First-principles data

SCAN predicts that post-perovskite calcium iridate has a volume of 11.2 A^3/atom. As measured, it has a volume of 11.30 Å³/atom (100 K, diffraction).